Simulation summary

When the Br_F defect in NaLi2MoF6 [R-3] (1 in 24) is calculated with DFT (PBEsol), the calculated maximum gap around the Fermi energy is 1.670 eV and the calculated energy gap between occupied and unoccupied states is 1.670 eV.
When the (10-10) surface of Mn3Rh2Pt [P-3m1] (3.7 Å film) is calculated with DFT (PBEsol), the surface energy σ is 2.4 J m-2.
We ran r2SCAN meta-GGA on the (1 0 0) surface of CaNiO3 [I4/mcm] (10.1 Å film) and found that its surface energy σ is 1.1 J m-2.
When Mo2AlSiGe2 [Amm2] is calculated with RPA@r2SCAN, the ΔH_mix relative to MoAlGe (I4mm) and MoSiGe (I4mm) is -4.104 meV atom⁻¹.
When Sr2Rh4Ga3Sn [P-4m2] is calculated with optB88-vdW, the electronic DOS in a window of about ±0.4 eV centered on the Fermi energy is 0.465 states/eV per atom.
When the neutral Y_i defect in CaYSc2Se4 [P2/m] (32-atom cell, from the pure elements) is calculated with DFT-LDA (remark: doubtful: it includes the strain energy of another functional's geometry), the formation energy is 2.7 eV.
When the neutral Zn_Cu defect in CuZn2GaSe4 [R3m] (32-atom cell) is calculated with DFT (PBEsol), the electronic DOS in a window of about ±0.4 eV centered on the Fermi energy is 0.206 states/eV per atom.
We ran HSE06 hybrid DFT on the (1 0 0) surface of YCu4Zn2 [I4/mmm] (6.4 Å film) and found that its electronic DOS in a window of about ±0.2 eV centered on the Fermi energy is 0.322 states/eV per atom.
We ran PBEsol+DMFT on Ni4Zn [R-3m] and found that its maximum long-time d-shell magnetic moment in the paramagnetic phase is 0.322 μB, its largest unscreened (instantaneous) d-shell local moment is 1.038 μB and its mass enhancement m*/m is 2.179.
When a 2D sheet of SnPt2Se6 is calculated with HSE06 hybrid DFT, the E_vac − E_VBM is 6.3 eV.
We ran mTASK on the Ta_Li defect in layered lithium niobite (1 in 8) and found that its calculated maximum gap around the Fermi energy is 1.392 eV and its calculated energy gap between occupied and unoccupied states is 0.000 eV.
We ran DFT (PBEsol) on CsRbCd2P2 [C2/m] (remark: doubtful: the gap is so narrow that the bands may be inverted) and found that its electron effective mass is 0.04 m₀.
When the (1 0 0) surface of Pt7Sn3 [C2/m] (22.8 Å film) is calculated with r2SCAN meta-GGA, the average nearest-neighbor distance is 2.718 angstrom, the separation of the film's two opposite outermost atomic planes is 21.32 angstrom and the minimum atomic pair distance r_min is 2.693 angstrom.
We ran HISS on the (11-20) surface of Hf3ZrBi2As2 [P3m1] (9.8 Å film) and found that its calculated bandgap energy is 0.0 eV.
When a neutral Ba vacancy in BaIr2B2 [I4/mmm] (25-atom cell, from the pure elements) is calculated with BLYP (remark: doubtful: it includes the strain energy of another functional's geometry), the formation energy is 2.0 eV.
We ran HSE06 hybrid DFT on Zr2MnCu [P4/mmm] and found that its calculated bandgap energy is 0.0 eV.
When the neutral Vac_Co defect (4-fold site) in La2Co3PtAs4 [P-4m2] (30-atom cell, from the pure elements) is calculated with PET-OMat-S (machine-learned potential), the formation energy is -0.1 eV.
When TiRh3 [Pm-3m] is calculated with vdW-DF-C09, the electronic DOS in a window of about ±0.4 eV centered on the Fermi energy is 0.919 states/eV per atom.
We ran r2SCAN meta-GGA on the (10-10) surface of Mo2C (dimolybdenum carbide) [P-31m] (9.0 Å film) and found that its work function Φ is 4.5 eV. In experiments on Mo2C (phase not stated), the work function is 4.74 eV.
When YbAsO4 [I41/amd] is calculated with MACE-MPA-0 (machine-learned potential), the cell volume per atom is 14 Å^3/atom. In the lab, it shows a volume of 12.64 Å³/atom (293 K, diffraction).
We ran r2SCAN meta-GGA on the Ga_Si defect in L21 MnCo2Si (1 in 8) and found that its electronic DOS in a window of about ±0.4 eV centered on the Fermi energy is 0.337 states/eV per atom, its degree of spin polarisation around EF is 77.14 %, its total spin moment ms of the cell is 39 μB and its largest local magnetic moment (spin contribution) is 3.150 μB.
We ran r2SCAN meta-GGA on the H_O defect (site 4 of 6) in MgO (magnesia) [P3m1] (1 in 24) and found that its calculated maximum gap around the Fermi energy is 4.382 eV and its calculated energy gap between occupied and unoccupied states is 0.000 eV. Experimentally, undoped MgO (phase not stated) has a band gap of 7.8 eV (bulk value, approximate).
We ran PET-OMat-S (machine-learned potential) on ZrTiNb2Si8 [C222] and found that its cell volume per atom is 15 Å^3/atom.
We ran r2SCAN meta-GGA on the (0 0 1) surface of NbWMo2C2 [P21] (12.1 Å film) and found that its surface energy σ is 3.3 J m-2.
When V substituting for Mo (14-fold site) in Ta2Mo3 [I4/mmm] (1 in 15) is calculated with r2SCAN+SOC, the substitutional energy is 0.2 eV.
We ran r2SCAN meta-GGA on the Se_P defect (next to 4 B) in InB3P4 [P-4m2] (25% Se) and found that its a is 3.432 angstrom, its lattice constant c is 10.34 angstrom, its average nearest-neighbor distance at the 4-coordinate dopant site is 2.152 angstrom and its atomic volume change ΔΩ/Ω0 is 5.155 %.
We ran r2SCAN meta-GGA on molybdenum-site vanadium in MoAl12 [Im-3] (1 in 4) (remark: doubtful) and found that its substitutional energy is 0.6 eV.
We ran r2SCAN meta-GGA on the neutral Vac_As defect in YScAsSe [R3m] (28-atom cell) and found that its mean outward NN displacement Δr around the defect is 0.011 angstrom and its largest atomic shift in the host crystal is 0.050 angstrom.
We ran TASK on Au2SnS2Te [Cmc21] and found that its calculated bandgap energy is 1.3 eV.
When MnAuCuAl [F-43m] is calculated with MACE-MPA-0 (machine-learned potential), the polycrystalline shear modulus in the Voigt-Reuss-Hill approximation is 29.43 GPa, the VRH Young's modulus is 81.86 GPa, the c11 is 134.9 GPa, the c12 is 119.9 GPa, the c44 is 66.28 GPa and the νH is 0.391.
When the neutral S_Se defect in Al2S2Se [I41md] (40-atom cell, from the pure elements) is calculated with MS2 (remark: doubtful: it includes the strain energy of another functional's geometry), the formation energy is -0.3 eV.
We ran r2SCAN+D3(BJ)-ATM on Ca2SnSiO6 [C2/m] and found that its one-third of the trace of the high-frequency dielectric tensor is 3.759 and its orientationally averaged refractive index in the long-wavelength limit is 1.939.